First-principles data

Task: estimate the PBEsol result for substitutional Bi on the Si site (Bi_{Si}) (site 3 of 5) in monoclinic SiSn (Cm) (1 out of 15).
Answer: lattice constant a 7.398 Å, lattice parameter b 4.271 Å, cell length c 17.64 Å, average bond length at the dopant site (4 nearest neighbors) 2.839 Å and change in average atomic volume 2.613 %

Task: estimate the PBEsol result for S substituting for N (next to 4 Al) in GaAl2N3 (P3m1) (1 in 12).
Answer: lattice constant a 3.182 Å, cell length c 7.789 Å, average bond length at the dopant site (4 nearest neighbors) 2.253 Å and change in average atomic volume 5.568 %

Q: What does PBEsol give for substitutional O on the N site (O_{N}) (next to 3 Ge) in hexagonal Ge3Si3N8 (P-6) (1 out of 16)?
A: The lattice constant a is 7.898 Å, the cell length c is 2.997 Å, the average bond length at the dopant site (3 nearest neighbors) is 1.924 Å and the change in average atomic volume is 1.754 %.

Q: What does PBEsol give for Ti substituting for Sc in ScInAl2O6 (R3) (1 in 4)?
A: The lattice constant a is 5.121 Å, the cell length c is 13.54 Å, the average bond length at the dopant site (6 nearest neighbors) is 2.058 Å and the change in average atomic volume is -0.612 %.

Task: estimate the PBE result for trigonal Zn3Cd3S4Se2 (P3m1).
Answer: lattice constant a 4.081 Å and cell length c 20.14 Å

Q: What does PBEsol give for B27 titanium monosilicide?
A: The lattice constant a is 6.452 Å, the lattice parameter b is 3.622 Å, the cell length c is 4.964 Å, the theoretical density is 4.349 g/cm^3, the mean nearest-neighbour distance is 2.468 Å and the smallest interatomic separation is 2.391 Å.
As measured, it has a = 6.55, b = 3.64, c = 4.99 Å (published cell of synthetic TiSi, on the paper's own axes) and a density of 4.21 g/cm³ (X-ray).

Task: estimate the r2SCAN result for substitutional Ga on the Pt site (Ga_{Pt}) in vacancy-ordered double perovskite cesium platinum iodide (1 out of 4).
Answer: lattice constant a 11.55 Å, average bond length at the dopant site (6 nearest neighbors) 2.809 Å and change in average atomic volume -0.536 %

Q: What does PBEsol give for orthorhombic GaInPAs (Pmm2)?
A: The lattice constant a is 4.049 Å, the lattice parameter b is 4.076 Å and the cell length c is 5.799 Å.

Q: What does PBEsol give for monoclinic Ga3InAsPSb2 (Cm)?
A: The lattice constant a is 13.93 Å, the lattice parameter b is 4.197 Å, the cell length c is 7.264 Å, the theoretical density is 5.343 g/cm^3, the mean nearest-neighbour distance is 2.484 Å and the conventional-cell β is 99.89 °.

Q: What does PBE give for 4H-zinc sulfide (P63mc)?
A: The lattice constant a is 3.847 Å, the cell length c is 12.59 Å, the theoretical density is 4.011 g/cm^3, the mean nearest-neighbour distance is 2.357 Å and the smallest interatomic separation is 2.356 Å.
Measurements on ZnS (P63mc) find a = 3.814, c = 12.46 Å (4H). Measurements on ZnS (phase not stated) find a density of 4.09 g/cm³ (298 K, CVD).

Q: What does PBEsol give for trigonal TiSiC2 (P3m1)?
A: The lattice constant a is 3.183 Å and the cell length c is 15.84 Å.

Task: estimate the PBE result for substitutional Ge on the Si site (Ge_{Si}) (site 1 of 2) in orthorhombic PtTiSi2 (Pmn21) (12.5% Ge doping).
Answer: lattice constant a 3.583 Å, lattice parameter b 5.535 Å, cell length c 6.328 Å, average bond length at the dopant site (8 nearest neighbors) 2.631 Å and change in average atomic volume 1.027 %

Task: estimate the PBE+D3(BJ) result for trigonal MoWSe3Te (P3m1).
Answer: lattice constant a 3.328 Å and cell length c 25.94 Å

Task: estimate the LDA result for substitutional Sn on the In site (Sn_{In}) (site 1 of 4) in trigonal AlGaIn4N6 (P3m1) (6.25% Sn doping).
Answer: lattice constant a 3.364 Å, cell length c 16.57 Å, average bond length at the dopant site (4 nearest neighbors) 2.063 Å and change in average atomic volume 0.386 %

Task: estimate the r2SCAN result for Mn substituting for Ti in TiTaC2 (P4/mmm) (1 in 8).
Answer: lattice constant a 3.119 Å, cell length c 4.386 Å, average bond length at the dopant site (6 nearest neighbors) 2.189 Å and change in average atomic volume -0.265 %

Q: What does PBE give for substitutional Ga on the Si site (Ga_{Si}) in rhombohedral Co4SiGe3 (R3) (1 out of 4)?
A: The lattice constant a is 6.506 Å, the cell length c is 7.953 Å, the average bond length at the dopant site (13 nearest neighbors) is 2.667 Å and the change in average atomic volume is 0.773 %.